formula & space group & case & experiment & theory & remark & result \\
\hline
Sc2InAl2N5 & R-3m & at 8 GPa & - & r2SCAN meta-GGA & - & lattice parameter along the a axis 3.051 Å; unit-cell edge length c 37.49 Å; density 5.419 g cm⁻³; mean nearest-neighbour distance 2.130 Å; shortest Sc–X distance (X in the first shell) 2.195 Å; distance from scandium to the furthest atom in its first coordination sphere 2.196 Å \\
monoclinic InGa$_3$AsSb$_2$P & Pm & - & - & r2SCAN+SOC & - & ΔE$_f$ -0.3 eV/atom \\
rhombohedral SrRbCsS$_2$O$_8$ & R3m & - & - & r2SCAN+D3(BJ) & without LO-TO splitting & highest optical phonon frequency at Γ 1163 cm-1 \\
tetragonal NiVBaAs$_2$ & I$\bar{4}$m2 & lattice fixed to that of BaVNiP$_2$ & - & SevenNet-0 (machine-learned potential) & - & lowest ω$_{opt}$(Γ) (< 0 if imaginary) 89.28 cm-1 \\
Zr2ZnAgIn2 & P-6m2 & - & - & DFT (PBEsol) & - & theoretical electronic band gap 0.0 eV \\
alpha-Bi$_2$SeO$_5$ & - & under biaxial strain of +4.5% in the (001) plane & - & HSE06+D3(BJ) & - & theoretical minimum vertical band gap 4.392 eV \\
tetragonal ScRbO$_2$ & I$\bar{4}$2d & at p = 3 GPa & - & r2SCAN meta-GGA & without LO-TO splitting & highest optical phonon frequency at Γ 751 cm-1 \\
tetragonal Zn$_2$CdMg$_2$O$_5$ & I$\bar{4}$m2 & - & - & r2SCAN+D3(BJ) & - & hole eff. mass (directional harmonic avg.) 1.076 m0 \\
Ga5P3As2 & R3m & - & - & r2SCAN meta-GGA & - & density 4.628 g cm⁻³; mean nearest-neighbour distance 2.377 Å; lattice parameter along the a axis 3.915 Å; unit-cell edge length c 47.95 Å; ⟨d$_{NN}$⟩ (Ga site, 4-fold coordination) 2.398 Å \\
YZnGa & P63mc & at 4 GPa & - & LDA (VWN) & - & theoretical electronic band gap 0.0 eV \\
rhombohedral rubidium iodate & R3m & lattice fixed to that of KIO$_3$ & unstrained RbIO3 (R3m): band gap 4.0 eV (powder) & DFT (PBEsol) & - & theoretical electronic band gap 2.2 eV \\
orthorhombic NbAg$_3$S$_2$Se$_2$ & Cmm2 & - & - & vdW-DF3-opt1 & - & hole eff. mass (directional harmonic avg.) 0.646 m0 \\
hexagonal SnZr$_4$C$_2$Sb & P$\bar{6}$m2 & - & - & HSE06 hybrid DFT & - & theoretical electronic band gap 0.0 eV \\
K2Zn2PAs & P-6m2 & - & - & PET-OMat-S (machine-learned potential) & - & ΔE$_f$ -0.5 eV/atom \\
monoclinic Y$_4$S$_5$Te & C2/m & - & - & PET-OMAD-S (machine-learned potential) & - & K$_0$ 42 GPa \\
rhombohedral TiHfPb$_2$O$_6$ & R3 & - & - & r2SCAN meta-GGA & - & volume 17 Å3/atom \\